Computed values

formula & symmetry & theory & volume [Å³/atom] & measured \\
\hline
scheelite-type CaMoO4 & I41/a & DFT (PBE) & 13.5 & volume = 12.99 Å³/atom (298 K, diffraction) \\
Li$_{5}$Al$_{3}$V$_{2}$O$_{10}$ & C2/m & r2SCAN+U & 8.3 & - \\
Cs2ZnNiO4 & I-4 & r2SCAN+U & 18.0 & - \\
BaFe$_{2}$OS$_{2}$ & Pmmn & DFT (PBE) & 19.9 & - \\
wurtzite indium(III) antimonide & P6$_{3}$mc & r2SCAN+rVV10 & 34.7 & InSb (F-43m): volume = 34.12 Å³/atom (diffraction) \\
Rb2K4O3 & I4/mmm & r2SCAN meta-GGA & 22.9 & - \\
AlV$_{2}$S$_{4}$ & I4$_{1}$md & r2SCAN meta-GGA & 18.1 & - \\
ThIr$_{2}$Si$_{2}$ & I4/mmm & r2SCAN meta-GGA & 17.8 & - \\